Simulation summary

We ran hybrid DFT (HSE06) on an ultrathin sheet of TiZrSe₂Te₂ and found that its computed band gap is 0.0 eV.
We ran SevenNet-0 (machine-learned potential) on TiYAl2O6 (P-3m1) and found that its elastic constant C44 is 117.4 GPa.
When a sheet of V2SSe3 is calculated with DFT (r2SCAN), the computed band gap is 0.5 eV.
When hexagonal SrCaO₂ (P-6m2) is calculated with DFT (PBE) (remark: doubtful: it includes the strain energy of another functional's geometry), the formation energy is -2.7 eV per atom.
When trigonal Ti₂Ni₂Cu₂Al₉ (P3m1) (sheared by +2.25% between the [0001] and [11-20] axes) is calculated with PET-OMat-S (machine-learned potential), the energy relative to the unstrained cell is 1.375 meV/atom and the shear stress is 1.287 GPa.
We ran revPBE on hexagonal niobium phosphide (P-6m2) and found that its density of states within about 0.2 eV of the Fermi level is 0.270 states/eV per atom.
We ran hybrid DFT (HSE06) on an ultrathin sheet of tin diselenide and found that its computed band gap is 1.5 eV.
We ran DFT (PBE) on monoclinic aluminum niobate ((001) in-plane biaxial strain of -3%) and found that its lowest optical phonon at the zone centre (negative if imaginary) is 130.4 cm⁻¹.
When tetragonal Sr₂RuNbO₆ (P4/mmm) is calculated with SCAN, the net magnetic moment is 0.0 μB per atom.
We ran SevenNet-l3i5 (machine-learned potential) on tetragonal WMoCuAl₅ (P4/mmm) ((110) in-plane biaxial strain of +3%) and found that its volume is 15 Å³ per atom.
When rhombohedral PbSiBi₂ (R3m) is calculated with DFT (LDA), the density of states within about 0.2 eV of the Fermi level is 0.421 states/eV per atom.
When Bh-ordered CoPt is calculated with EAM (force field), the bulk modulus is 242 GPa.
We ran PET-MAD-S 1.6 (machine-learned potential) on monoclinic MgHfSi₂O₇ (C2) and found that its volume is 11 Å³ per atom.
When TaAl5 (P6322) is calculated with PET-OMat-S (machine-learned potential), the volume is 16 Å³ per atom.
When trigonal SnNb₂S₆ (P-3m1) is calculated with PBE+D3(BJ) (remark: without LO-TO splitting), the highest zone-center phonon frequency is 386 cm⁻¹.
We ran DFT (LDA) on trigonal PbVNAs (P3m1) and found that its volume is 18 Å³ per atom.
We ran DFT (PBEsol) on orthorhombic Co₂PtSi₆ (Immm) and found that its longest distance from Si to its first shell of neighbours is 2.966 Å.
We ran TPSS on tetragonal Y₃Si₆N₁₁ (P4bm) ((110) in-plane biaxial strain of -2.25%) and found that its computed smallest direct gap is 3.298 eV.
We ran r2SCAN+rVV10 on SnPtS4 (C2/m) and found that its mean electron effective mass is 0.44 electron masses.
We ran PET-OMat-S (machine-learned potential) on cubic Nb₆AlIn (Pm-3) and found that its lowest optical phonon at the zone centre (negative if imaginary) is 52.85 cm⁻¹.
When tetragonal hafnia (P4₂/nmc) is calculated with PET-MAD-S 1.6+D3(BJ) (machine-learned potential), the volume is 11 Å³ per atom. Experimentally, HfO2 (P21/c) has a volume of 11.53 Å³/atom (diffraction).
We ran DFT (PBE) on rutile iridium oxide and found that its density of states within about 0.2 eV of the Fermi level is 0.474 states/eV per atom.
We ran SevenNet-0 (machine-learned potential) on tetragonal TiTaO₄ (I-4m2) (+3% axial strain along [100] at fixed cross-section) and found that its energy relative to the unstrained cell is 9.362 meV/atom and its uniaxial stress, positive in tension is 7.880 GPa.
When orthorhombic In₄AlP₅ (Imm2) (at 6 GPa) is calculated with DFT (PBE), the longest distance from P to its first shell of neighbours is 2.519 Å and the change in volume is -7.481 %.